With DFT-PBE, we obtain for SrPd2Ge2 (space group #139) an average DOS within approximately ±0.4 eV of the Fermi level of 0.544 states/eV per atom.

Calculations on a (10-10) film of GaSb (about 8 Å thick) with DFT-PBEsol yield a lattice parameter along the a axis of 4.307 Å, a b lattice parameter of 7.097 Å, a ⟨dNN⟩ of 2.612 Å and a thickness between the outermost atoms of 5.586 Å.

With DFT-PBEsol, we obtain for a (010) slab of WCrGe2Si2 (space group #38) (slab thickness = 9.1 Å) (remark: doubtful) a calculated band gap Eg of 0.00 eV.

Calculations on a neutral missing gallium atom (site 1 of 4) in ordered GaSe0.75S0.25 (space group #156) (32-atom simulation cell, with respect to the elemental phases) with PBE+D3(BJ) yield a ΔEf of 2.27 eV.

With PBE+D4, we obtain for HgZn3S4 (space group P-4m2) (under +1.2% of biaxial strain in the (001) plane (on the ordered crystal's own axes)) a calculated largest energy gap near the Fermi level of 1.231 eV and a calculated E_LUMO − E_HOMO of 1.231 eV.

Calculations on a (11-20) slab of RbLiO (space group #194) (slab thickness = 5.1 Å) with PBE+D3(BJ) yield an electron affinity χ of 1.46 eV.

With DFT-PBE, we obtain for a (0001) film of Cu (about 8 Å thick) a vacuum work function of 4.89 eV.

Calculations on ordered Sc0.25In0.5Al0.25N (space group #47) with DFT-r2SCAN yield an average electron effective mass of 0.16 m_e.

Calculations on a (100) slab of LaSi2NbO8 (space group #119) (slab thickness = 10.4 Å) with DFT-PBE yield a surface energy γ of 0.34 J m⁻².

With PET-OMat-S+D3(BJ) (machine-learned potential), we obtain for a neutral missing sulfur atom (site 2 of 3) in ordered WS1.5Te0.5 (space group #156) (24-atom simulation cell, with respect to the elemental phases) a ΔEf of 3.78 eV.

Calculations on neutral antisite arsenic on the indium sublattice (site 3 of 3) in In3Al3PAs5 (space group #156) (36-atom simulation cell, with respect to the elemental phases) with PET-OMat-S (machine-learned potential) yield a ΔEf of 1.39 eV.

With DFT-HSE06, we obtain for clinopyroxene MgGeO3 (space group #15) a calculated band gap Eg of 4.32 eV. As measured, MgGeO3 (Pbca) has an optical gap of 5.68 eV (polycrystal, 295 K, diffuse reflectance).

Calculations on a (10-10) slab of wurtzite CdS (space group #186) (slab thickness = 7.3 Å) with revPBE yield an electron affinity χ of 4.21 eV. In experiments on CdS (P63mc), the electron affinity is 4.5 eV.

With DFT-PBE, we obtain for Na2BiSbSe4 (space group #74) a volume per atom of 26.9 Å3/atom.

With DFT (LDA), we obtain for a sheet of Ga4TeSe3 (space group P2/m) (2 layers) an electron affinity χ of 4.47 eV.

With PET-MAD-S 1.6 (machine-learned potential), we obtain for antimony replacing phosphorus in WC-type MoP (+2% biaxial strain in the (0001) plane, 1/18 doping) a substitution energy of 2.53 eV.